PBE+D3(BJ) run on TaS2, sheet, bilayer, parallel stacking, S over S finished: lattice constant a = 3.306 Å, mean distance to the nearest neighbour = 2.469 Å, height between the outermost atoms = 9.623 Å, spacing of the two layers' centres = 6.483 Å
DFT (PBEsol) run on chalcopyrite ZnGeP2 [I-42d, no. 122] finished: lattice constant a = 5.420 Å, lattice constant c = 10.70 Å, density = 4.225 g/cm³, mean distance to the nearest neighbour = 2.334 Å, mean distance from P to its 4 nearest neighbours = 2.337 Å [measured: a = 5.463, c = 10.74 Å (chalcopyrite, 298 K), density = 4.17 g/cm³ (chalcopyrite)]
PBE+D3(BJ) run on BiSbSeTe2, sheet, two layers, parallel, Te over Te finished: lattice constant a = 4.212 Å, mean distance to the nearest neighbour = 3.009 Å, height between the outermost atoms = 18.12 Å, spacing of the two layers' centres = 10.93 Å
DFT (PBEsol) run on Co3Pd [Imm2] finished: lattice constant a = 2.565 Å, lattice constant b = 8.197 Å, lattice constant c = 4.400 Å, density = 10.17 g/cm³, mean distance to the nearest neighbour = 2.482 Å, mean distance from Pd to its 12 nearest neighbours = 2.546 Å
PBE+D3(BJ) run on WMoSe4 [P-6m2, no. 187] finished: lattice constant a = 3.279 Å, lattice constant c = 12.76 Å, density = 8.325 g/cm³, mean distance to the nearest neighbour = 2.532 Å, mean distance from Se to its 3 nearest neighbours = 2.532 Å
DFT (PBEsol) run on HfTiGe2 [Amm2] finished: lattice constant a = 7.475 Å, lattice constant b = 3.803 Å, lattice constant c = 4.776 Å, density = 9.090 g/cm³, mean distance to the nearest neighbour = 2.637 Å, mean distance from Ge to its 12 nearest neighbours = 2.919 Å
DFT (PBE) run on BaNi2P2 [I4/mmm, no. 139] finished: lattice constant a = 3.953 Å, lattice constant c = 11.97 Å, density = 5.622 g/cm³, mean distance to the nearest neighbour = 2.480 Å, mean distance from P to its 4 nearest neighbours = 2.254 Å [measured: a = 3.947, c = 11.82 Å]
DFT (PBEsol) run on CoNiSi4 [R-3m, no. 166] finished: lattice constant a = 3.769 Å, lattice constant c = 18.50 Å, density = 5.034 g/cm³, mean distance to the nearest neighbour = 2.290 Å, mean distance from Si to its 4 nearest neighbours = 2.310 Å
DFT (PBE) run on Cu2NiSn [Cmcm, no. 63] finished: lattice constant a = 5.412 Å, lattice constant b = 9.611 Å, lattice constant c = 4.307 Å, density = 9.028 g/cm³, mean distance to the nearest neighbour = 2.590 Å, mean distance from Ni to its 12 nearest neighbours = 2.697 Å
DFT-LDA run on Li2TeO3 [Cc, no. 9] finished: lattice constant a = 5.414 Å, lattice constant b = 9.251 Å, lattice constant c = 6.119 Å, density = 4.471 g/cm³, mean distance to the nearest neighbour = 1.910 Å, β of the conventional cell = 113.3 °
r²SCAN+D3(BJ) run on InGaSSe, sheet, two layers, parallel, Se over S finished: lattice constant a = 3.801 Å, mean distance to the nearest neighbour = 2.490 Å, height between the outermost atoms = 13.73 Å, spacing of the two layers' centres = 8.761 Å
rev-vdW-DF2 run on SnBiSbS4, sheet finished: lattice constant a = 3.994 Å, mean distance to the nearest neighbour = 2.783 Å, height between the outermost atoms = 10.02 Å
PBE+D3(BJ) run on HfSe2, sheet, 180°-twisted bilayer with Se directly above non-interfacial Se finished: lattice constant a = 3.724 Å, mean distance to the nearest neighbour = 2.670 Å, height between the outermost atoms = 9.360 Å, spacing of the two layers' centres = 6.194 Å
PBE+D3(BJ) run on Pt3Se4Te2, sheet, bilayer, parallel stacking, Se over Pt finished: lattice constant a = 3.855 Å, mean distance to the nearest neighbour = 2.579 Å, height between the outermost atoms = 27.85 Å, spacing of the two layers' centres = 15.29 Å
DFT (PBEsol) run on Ga3P2As [P-4m2, no. 115] finished: lattice constant a = 3.897 Å, lattice constant c = 16.52 Å, density = 4.581 g/cm³, mean distance to the nearest neighbour = 2.381 Å, mean distance from P to its 4 nearest neighbours = 2.366 Å
DFT (PBE) run on Ga3As2Bi [I-4m2] finished: lattice constant a = 4.232 Å, lattice constant c = 17.94 Å, density = 5.871 g/cm³, mean distance to the nearest neighbour = 2.563 Å, mean distance from Bi to its 4 nearest neighbours = 2.715 Å
PBE+D3(BJ) run on GaSe, sheet, two layers, parallel, Se over Ga finished: lattice constant a = 3.771 Å, mean distance to the nearest neighbour = 2.462 Å, height between the outermost atoms = 12.77 Å, spacing of the two layers' centres = 7.954 Å
PBE+D3(BJ) run on Sb2Se3, sheet, 180°-twisted bilayer with Se directly above non-interfacial Se finished: lattice constant a = 4.006 Å, mean distance to the nearest neighbour = 2.832 Å, height between the outermost atoms = 16.44 Å, spacing of the two layers' centres = 9.557 Å
r2SCAN meta-GGA run on HfTiCO [R3m, no. 160] finished: lattice constant a = 3.151 Å, lattice constant c = 15.57 Å, density = 9.470 g/cm³, mean distance to the nearest neighbour = 2.188 Å, mean distance from Ti to its 6 nearest neighbours = 2.220 Å
DFT (PBEsol) run on YbTlSSe [R3m, no. 160] finished: lattice constant a = 4.020 Å, lattice constant c = 21.73 Å, density = 8.001 g/cm³, mean distance to the nearest neighbour = 2.845 Å, mean distance from Tl to its 6 nearest neighbours = 3.140 Å
PBE+D3(BJ) run on GeSe2, sheet, bilayer, parallel stacking, Se over Se finished: lattice constant a = 3.578 Å, mean distance to the nearest neighbour = 2.566 Å, height between the outermost atoms = 9.723 Å, spacing of the two layers' centres = 6.679 Å
PBE+D3(BJ) run on HfS2, sheet, bilayer, parallel stacking, S over Hf finished: lattice constant a = 3.607 Å, mean distance to the nearest neighbour = 2.539 Å, height between the outermost atoms = 8.837 Å, spacing of the two layers' centres = 5.931 Å
DFT (PBEsol) run on PdNiSi2 [Pmmn, no. 59] finished: lattice constant a = 3.194 Å, lattice constant b = 3.283 Å, lattice constant c = 9.699 Å, density = 7.225 g/cm³, mean distance to the nearest neighbour = 2.367 Å, mean distance from Ni to its 10 nearest neighbours = 2.564 Å
rev-vdW-DF2 run on CoBr2, sheet finished: lattice constant a = 3.680 Å, mean distance to the nearest neighbour = 2.567 Å, height between the outermost atoms = 2.880 Å
PBE+D3(BJ) run on WSSe, sheet, bilayer, parallel stacking, Se over W finished: lattice constant a = 3.218 Å, mean distance to the nearest neighbour = 2.454 Å, height between the outermost atoms = 9.524 Å, spacing of the two layers' centres = 6.262 Å
PBE+D3(BJ) run on Ga2TeSe, sheet, bilayer, 180° twist, Te on top of Ga finished: lattice constant a = 3.932 Å, mean distance to the nearest neighbour = 2.518 Å, height between the outermost atoms = 13.08 Å, spacing of the two layers' centres = 8.162 Å
DFT (PBEsol) run on fcc Pb finished: lattice constant a = 4.943 Å, density = 11.39 g/cm³, mean distance to the nearest neighbour = 3.496 Å, mean distance from Pb to its 12 nearest neighbours = 3.496 Å [measured: a = 4.95 Å (cF4, 298 K), density = 11370 kg/m³, or 11.37 g/cm³ (approximate)]
PBE+D3(BJ) run on InGaSe2, sheet, bilayer, 180° twist, Se on top of In finished: lattice constant a = 3.892 Å, mean distance to the nearest neighbour = 2.571 Å, height between the outermost atoms = 13.33 Å, spacing of the two layers' centres = 8.210 Å
r²SCAN+D3(BJ) run on ScSbTe3, sheet, 180°-twisted bilayer with Te directly above non-interfacial Te finished: lattice constant a = 4.205 Å, mean distance to the nearest neighbour = 2.933 Å, height between the outermost atoms = 17.52 Å, spacing of the two layers' centres = 10.43 Å
r²SCAN+D3(BJ) run on Bi2Te2S, sheet, 2L, θ = 180°, Te atop Te finished: lattice constant a = 4.240 Å, mean distance to the nearest neighbour = 3.015 Å, height between the outermost atoms = 18.13 Å, spacing of the two layers' centres = 11.08 Å
PBE+D3(BJ) run on BiSbSe3, sheet, two layers, parallel, Se over a deeper Se finished: lattice constant a = 4.068 Å, mean distance to the nearest neighbour = 2.859 Å, height between the outermost atoms = 16.43 Å, spacing of the two layers' centres = 9.478 Å
DFT (PBEsol) run on Fe2SbTe [P-6m2] finished: lattice constant a = 3.967 Å, lattice constant c = 4.943 Å, density = 8.898 g/cm³, mean distance to the nearest neighbour = 2.534 Å, mean distance from Te to its 6 nearest neighbours = 2.601 Å